First-principles data

Task: estimate the PBEsol+DMFT result for Ti2Se3Te [R3m].
Answer: largest local d moment surviving at long times in the paramagnet 0.130 Bohr magnetons and highest instantaneous on-site magnetic moment of the d electrons 1.521 Bohr magnetons

Task: estimate the r2SCAN result for NbYSe4 [I41/a] (2 GPa).
Answer: calculated lowest direct band-gap energy E_dir 0.653 eV

Task: estimate the GW (G₀W₀@r2SCAN) result for Nb2MgO6 [P-31m].
Answer: calculated lowest direct band-gap energy E_dir 4.975 eV
When Nb2MgO6 (Pbcn) is measured, the optical gap is 4.2 eV (single crystal, 15 K, optical absorption edge).

Q: What does HSE06 give for SnIn3Mg4 [P4/mmm] (remark: doubtful)?
A: The density of states within about 0.2 eV of the Fermi energy is 0.330 states/eV per atom.

Q: What does ωB97X give for AlPrBaO4 [I4mm]?
A: The magnetic moment per atom is 0.29 Bohr magnetons per atom.

Task: estimate the PBEsol+DMFT result for NiZr2SbP [P63/mmc] ((0001)-plane biaxial strain: +3.6%, cell clamped out of plane).
Answer: largest local d moment surviving at long times in the paramagnet 0.046 Bohr magnetons, highest instantaneous on-site magnetic moment of the d electrons 0.991 Bohr magnetons and quasiparticle mass enhancement 1.042

Task: estimate the LAK result for Pb2TeSe6 [P-31m].
Answer: calculated band gap 0.00 eV

Task: estimate the PET-OMat-S (machine-learned potential) result for Al3Co2Fe2Si [P4/mmm] (ordering with P4/mmm symmetry, 8% of pairs unlike).
Answer: atomic volume 11.4 Å3/atom

Q: What does r2SCAN give for HfO2 [Pca21]?
A: The electron effective mass is 1.98 mₑ.

Q: What does r2SCAN give for Ga8Pt6Si [R-3]?
A: The ΔHf is -0.61 eV atom⁻¹.

Task: estimate the AM05 result for GaAl3Mn3YO12 [R-3] (120-degree spin ordering).
Answer: maximum site-projected spin moment 3.134 Bohr magnetons and energy relative to the ferromagnetically initialized state -28.80 meV per Mn atom

Task: estimate the GLLB-SC result for Ga2In4Se5S [P3m1].
Answer: directional harmonic mean hole mass ⟨1/mh*⟩⁻¹ 0.329 mₑ

Q: What does SCAN+rVV10 give for C40 CrSi2 [P6222] (+2% uniaxial strain along [11-20], other dimensions held)?
A: The strain energy Es is 5.913 meV/atom and the uniaxial normal stress (compression negative) is 8.107 GPa.

Task: estimate the PBEsol result for Bi5InSr2 [Cmmm] (shear strain of +4.5% between the [100] and [010] directions).
Answer: density of states within about 0.2 eV of the Fermi energy 0.655 states/eV per atom and τ_shear 1.220 GPa

Task: estimate the r2SCAN result for LiAu2Al [Fm-3m].
Answer: calculated band gap 0.00 eV

Q: What does HSE06 give for rhombohedral NiLaO3 (uniaxial [1-100] strain of +2.4%, laterally clamped)?
A: The calculated band gap is 0.00 eV.
In experiments on unstrained NiLaO3 (R-3c), the band gap is 0 eV (a metal, no gap).